| Crystal | Space group | Case | Method | Remark | Result | experimental value |
|---|---|---|---|---|---|---|
| rhombohedral antimony telluride | R-3m, rhombohedral | +2.4% shear strain between [11-20] and [0001] | HSEsol | - | computed VBM–CBM gap 0.38 eV | unstrained Sb2Te3 (R-3m): band gap = 0.3 eV (300 K) |
| YZrPd2 intermetallic | Amm2, orthorhombic | - | DFT-HSE06 | - | computed VBM–CBM gap 0.00 eV | - |
| HfZr4Zn intermetallic | P4/mmm, tetragonal | - | optB88-vdW | doubtful: it includes the strain energy of another functional's geometry | E_form -0.07 eV atom⁻¹ | - |
| Cs2O5P2S | Imm2, orthorhombic | -1% biaxial strain in the (001) plane | DFT (LDA) | - | strain energy E_s 0.579 meV per atom; mean in-plane stress σ_∥ (positive = tensile) -0.439 GPa | - |
| Mg6Hf2ZrIn3 | C2/m | - | r²SCAN+rVV10 | - | cell volume per atom 20.9 Å^3/atom | - |
| HgK2Se4Si | I-42m, tetragonal | +2.4% uniaxial strain along [001] | DFT (LDA) | - | computed VBM–CBM gap 1.75 eV | - |
| palladium telluride Pd8Te | I4/mmm, tetragonal | - | rev-vdW-DF2 | doubtful: it includes the strain energy of another functional's geometry | E_form -0.13 eV atom⁻¹ | - |
| sodium beryllium arsenide NaBeAs | P-6m2, hexagonal | on the lattice of NaBeP | DFT-HSE06 | - | computed VBM–CBM gap 1.02 eV | - |
| SiSTe | R-3m | -1.5% biaxial strain in the (0001) plane | optB86b-vdW | - | mean density of states in a window of roughly ±0.2 eV centred on E_F 0.412 states/eV per atom; strain energy E_s 5.546 meV per atom; mean in-plane stress σ_∥ (positive = tensile) -2.632 GPa | - |
| HgBe3S3Se | R3m | -2% uniaxial strain along [11-20] | DFT-PBEsol | - | computed VBM–CBM gap 1.14 eV | - |
| La2OSe2 | Ibam | - | DFT-PBEsol | - | polycrystalline shear wave velocity 2.131 km/s; θ_D^el 248.4 K | - |
| antiperovskite Cu3NZn | - | - | PBEsol+D3(BJ) | doubtful: it includes the strain energy of another functional's geometry | E_form 0.31 eV atom⁻¹ | - |
| hafnium molybdenum carbide HfMoC | Fmmm, orthorhombic | - | DFT-PBEsol | - | lowest zone-centre optic mode frequency (negative when imaginary) 104.3 cm^-1; λ_ep 0.775; electron mean free path at 300 K 3.147 nm | - |
| Na2Rb2S3SeZr | P1, triclinic | - | vdW-DF3-opt1 | - | E_form -1.39 eV atom⁻¹ | - |
| copper niobium antimonide CuNb2Sb3 | P-4m2, tetragonal | +1.5% uniaxial strain along [001] | DFT-PBEsol | - | mean density of states in a window of roughly ±0.2 eV centred on E_F 0.618 states/eV per atom; strain energy E_s 2.572 meV per atom; applied uniaxial stress (σ > 0 for tension) 2.793 GPa | - |
| VIrPd | P63/mmc | - | DFT-r2SCAN | - | lowest zone-centre optic mode frequency (negative when imaginary) 50.19 cm^-1 | - |
| BaBrClH | Pm, monoclinic | -1% biaxial strain in the (001) plane | r²SCAN+D4 | without LO-TO splitting | top zone-centre optical mode 4346 cm^-1 | - |
| CaPdZnGa2 | I-4m2 | - | DFT (LDA) | - | mean density of states in a window of roughly ±0.2 eV centred on E_F 0.448 states/eV per atom | - |
| strontium aluminum bismuth oxide Sr2AlBiO6 | I4/m, tetragonal | - | DFT-HSE06 | - | computed direct band gap 2.400 eV | - |
| As2CCa | R-3m, rhombohedral | - | DFT-PBEsol | - | lowest zone-centre optic mode frequency (negative when imaginary) 89.23 cm^-1 | - |
| BaCuInSn | R3m | on the lattice of BaPdInSn | DFT-PBEsol | - | intrinsic resistivity at 300 K 54.0 uOhm cm | - |
| chalcopyrite AgInSe2 | I-42d | +1.5% biaxial strain in the (110) plane | PET-OMat-S (machine-learned potential) | - | cell volume per atom 29.4 Å^3/atom | unstrained AgInSe2 (I-42d): volume = 27.00 Å³/atom (diffraction) |
| ZrRhPdAu intermetallic | Pmmm, orthorhombic | - | DFT (LDA) | - | E_form -0.77 eV atom⁻¹ | - |
| Pb4Se2TeS | Cm | - | GFN1-xTB (tight binding) | - | cell volume per atom 26.2 Å^3/atom | - |
| scandium carbide Sc3C2 | P-3m1, trigonal | at 15 GPa | MS1 | - | computed VBM–CBM gap 0.00 eV | - |
| omega-phase niobium | - | +3% uniaxial strain along [1-100] | DFT-PBEsol | - | mean density of states in a window of roughly ±0.2 eV centred on E_F 0.958 states/eV per atom; Fermi-surface average of v_F 4.466 10⁵ m/s; strain energy E_s 7.737 meV per atom; applied uniaxial stress (σ > 0 for tension) 4.749 GPa | - |
| calcium palladium germanide Ca2PdGe | Amm2, orthorhombic | - | DFT-r2SCAN | - | cell volume per atom 25.1 Å^3/atom | - |
| lanthanum iron fluoride LaFeF6 | Fm-3m, cubic | +0.8% biaxial strain in the (110) plane | CAM-B3LYP | - | lowest zone-centre optic mode frequency (negative when imaginary) 25.52 cm^-1 | - |
| LaTi2Ga2 | I4/mmm | - | DFT-r2SCAN | - | cell volume per atom 21.4 Å^3/atom | - |
| zirconium tungsten carbide ZrW2C | P6_3/mmc, hexagonal | - | r²SCAN+SOC | - | mean density of states in a window of roughly ±0.2 eV centred on E_F 0.663 states/eV per atom | - |
| InSBr | C2/m | - | HSE06+D3 | - | cell volume per atom 29.7 Å^3/atom | - |
| Br5ILi2Te | Cm, monoclinic | - | MN15 | - | computed VBM–CBM gap 4.14 eV | - |